Simulation summary

HgBeS2 in I-42d, No. 122 | r²SCAN | atomic volume 19 Å³/atom
MoO2Br2 in Cc, No. 9 | r²SCAN+rVV10 | atomic volume 22 Å³/atom
CaMoO4 in I41/amd, No. 141 | r²SCAN | atomic volume 15 Å³/atom; vs expt.: CaMoO4 (I41/a): volume = 12.98 Å³/atom (diffraction)
WSiO5 in C2/c, No. 15 | r²SCAN | atomic volume 13 Å³/atom
β-NaHSO4 | r²SCAN | atomic volume 12 Å³/atom
Sr2FeN2 in P-1, No. 2 | r²SCAN | atomic volume 18 Å³/atom
ThNBr in P4/nmm, No. 129 | r²SCAN+rVV10 | atomic volume 21 Å³/atom
Ta4CN in C2/m, No. 12 | r²SCAN | atomic volume 14 Å³/atom
Sc2(CN2)3 in R-3c | r²SCAN | atomic volume 13 Å³/atom
CoGeS in P21/c, No. 14 | r²SCAN | atomic volume 14 Å³/atom
Cs4KLiFe2F12 in R-3m | r²SCAN+U | atomic volume 18 Å³/atom
KHo(CO3)2 in C2/c, No. 15 | r²SCAN | atomic volume 13 Å³/atom
Mg3Sn in P63/mmc, No. 194 | r²SCAN | atomic volume 22 Å³/atom
Cu2HgGeSe2S2 in Fmm2, No. 42 | r²SCAN | atomic volume 22 Å³/atom
Y6NiBr10 in P-1 | r²SCAN+rVV10 | atomic volume 30 Å³/atom
shandite-type Ni3Sn2S2 in R-3m | r²SCAN | atomic volume 16 Å³/atom; vs expt.: volume = 16.19 Å³/atom (diffraction)
PbTiO4 in I41md, No. 109 | r²SCAN | atomic volume 12 Å³/atom
SmSI in R-3m, No. 166 | r²SCAN+rVV10 | atomic volume 33 Å³/atom; vs expt.: volume = 32.42 Å³/atom (diffraction)
Ag3InF7 in Cm, No. 8 | r²SCAN | atomic volume 14 Å³/atom
double perovskite Cs2NaBiCl6 | r²SCAN+rVV10 | atomic volume 31 Å³/atom; vs expt.: volume = 31.87 Å³/atom (298 K, diffraction)
Sc7V9O24 in P1, No. 1 | r²SCAN+U | atomic volume 11 Å³/atom
Tl2PbZrS4 in C2/c, No. 15 | r²SCAN+rVV10 | atomic volume 25 Å³/atom; vs expt.: volume = 25.31 Å³/atom (296 K, diffraction)
Dy2Cr2C3 in C2/m, No. 12 | r²SCAN | atomic volume 13 Å³/atom
ordered Sr0.75Ca0.25S in P4/mmm, No. 123 | r²SCAN+rVV10 | atomic volume 26 Å³/atom
Li6VCl8 in Fm-3m, No. 225 | r²SCAN+U | atomic volume 18 Å³/atom; vs expt.: volume = 18.18 Å³/atom (diffraction)
Na3BiO4 in P2/c | r²SCAN | atomic volume 13 Å³/atom; vs expt.: volume = 13.08 Å³/atom (diffraction)
BaMoF6 in P-1, No. 2 | r²SCAN+U | atomic volume 15 Å³/atom
PbPdF4 in I4/mcm, No. 140 | r²SCAN | atomic volume 16 Å³/atom
La5Ti2O12 in C2/m, No. 12 | r²SCAN | atomic volume 15 Å³/atom
NiMoF6 in R-3, No. 148 | r²SCAN+U | atomic volume 13 Å³/atom
Mg2CdSeS2 in Cmc21, No. 36 | r²SCAN+rVV10 | atomic volume 24 Å³/atom
ordered Cd0.25Zn0.75O in P3m1, No. 156 | r²SCAN | atomic volume 13 Å³/atom